With SevenNet-0 (machine-learned potential), we obtain for cubic perovskite CsCdF3 (Pm-3m) (-1% biaxial strain in the (001) plane) a lowest q = 0 optical phonon frequency ν_opt (minus sign if imaginary) of 72.22 cm⁻¹. Calculations on Co2Ni2SiGe (P3m1) (at a pressure of 2.5 GPa) with MACE-MPA-0 (machine-learned potential) yield a mean atomic volume of 11 Å3/atom. With r²SCAN+rVV10, we obtain for In3GaSe3S (P3m1) (-3% biaxial strain in the (0001) plane) a m_e* of 0.15 m0. In experiments on unstrained Sr2NiWO6 (tetragonal B-site ordered double perovskite, I4/m), the ordered moment is 1.9 μB (for Ni, 1.5 K, neutron powder diffraction). With PBE0, we obtain for Sr2NiWO6 (strontium nickel tungstate) (Fm-3m) (using the Ba2NiWO6 cell parameters) a largest on-site spin moment of 1.757 μB. Calculations on a free-standing 2D crystal of HfS2 (hafnium(IV) sulfide) (uniaxially strained by +2% along a shortest lattice vector) with GLLB-SC yield a computed minimum direct energy gap of 3.103 eV. With PBE, we obtain for CoNi3V8 (Pm-3m) a near-Fermi-level density of states (DOS, window half-width ≈ 0.4 eV) of 1.730 states/eV per atom, a spin polarization near the Fermi level of 4.01 % and a largest on-site spin moment of 0.386 μB. Calculations on Cu10Hg2Sb4S13 (I-42m) ((001) in-plane biaxial strain of +2%) with PBEsol yield a strain-induced change in total energy of 3.767 meV/atom and a ⟨σ_∥⟩ (tension positive) of 1.623 GPa. Calculations on VNi12Ga3 (P4/mmm) with PBE yield a largest on-site spin moment of 0.260 μB.